r²SCAN gives V4Mn2Ge3C3 (C2/c) a computed VBM–CBM gap of 0.0 eV.

GW (G₀W₀@r2SCAN) gives Sr2TiO3F2 (P4/nmm) a computed VBM–CBM gap of 4.7 eV. When it is measured, the band gap is 3.36 eV (powder, 295 K, diffuse reflectance).

r²SCAN gives Sr2RhPt3Sn4 (P-4m2) a computed VBM–CBM gap of 0.0 eV.

r2SCAN+rVV10 predicts that CsCu2AuS2 (C2/m) has a computed VBM–CBM gap of 1.5 eV.

HSE predicts that Ca2ScTaO6 (P21/m) has a computed VBM–CBM gap of 5.0 eV.

HSE predicts that RbTaMoO6 (Imma) has a computed VBM–CBM gap of 3.5 eV.

HSE gives K2PaOsO6 (Fm-3m) a computed VBM–CBM gap of 1.6 eV.

HSE predicts that Tl2InCrCl6 (R-3) has a computed VBM–CBM gap of 2.4 eV.

HSE predicts that TlNiPuS3 (Cmcm) has a computed VBM–CBM gap of 0.0 eV.

HSE predicts that PdTiS2 (R-3m) has a computed VBM–CBM gap of 0.0 eV.

HSE gives Cs2VO(P2O7) (Pnma) a computed VBM–CBM gap of 4.4 eV.

HSE predicts that InUCl5 (C2/c) has a computed VBM–CBM gap of 3.0 eV.

r²SCAN gives CdAlCrS4 (P4122) a computed VBM–CBM gap of 2.2 eV.

HSE gives GdBi2O4I (P4/mmm) a computed VBM–CBM gap of 2.1 eV.

HSE gives C16H12BrN (C2) a computed VBM–CBM gap of 4.7 eV.

r2SCAN+rVV10 gives Ca2AgBi (P4/mmm) a computed VBM–CBM gap of 0.0 eV.

HSE predicts that UH4C8O6 (P-1) has a computed VBM–CBM gap of 3.3 eV.

HSE predicts that SrAu2As4 (Fddd) has a computed VBM–CBM gap of 0.2 eV.

HSE predicts that NdAgSn (P63mc) (remark: 4f levels left out) has a computed VBM–CBM gap of 0.0 eV.

HSE gives BaAg2CuF6 (P21/c) a computed VBM–CBM gap of 3.7 eV.

HSE predicts that BaFeP2O7 (P21/c) has a computed VBM–CBM gap of 4.2 eV.

HSE predicts that Cr4Mn2Ga3N3 (C2/c) has a computed VBM–CBM gap of 0.0 eV.

HSE predicts that CuMg2(PO4)2 (P-1) has a computed VBM–CBM gap of 4.2 eV.

HSE predicts that Cu2CoCrO4 (P-3m1) has a computed VBM–CBM gap of 2.5 eV.